Computed values

Task: estimate the PET-OMat-S (machine-learned potential) result for Zr2Pd (Fmmm).
Answer: V/N 20.1 A^3/atom
When Zr2Pd (I4/mmm) is measured, the volume is 19.87 Å³/atom (diffraction).

Task: estimate the LDA result for Ba4MgS5 (#166).
Answer: V/N 28.0 A^3/atom

Task: estimate the TPSS result for Hf2InC MAX phase (P63/mmc) (at 12 GPa).
Answer: V/N 16.3 A^3/atom

Q: What does LDA give for InAlS3 (#36)?
A: The V/N is 21.3 A^3/atom.

Q: What does PBEsol give for ordered PtSi1.25Ge0.75 (#215)?
A: The V/N is 16.7 A^3/atom.

Task: estimate the r2SCAN0 result for Au2ZnSnSe3S (#8).
Answer: V/N 24.9 A^3/atom

Q: What does SevenNet-0 (machine-learned potential) give for SrFeCoSi2 (F222)?
A: The V/N is 16.8 A^3/atom.

Task: estimate the HSE06 result for W3V (#225).
Answer: V/N 15.1 A^3/atom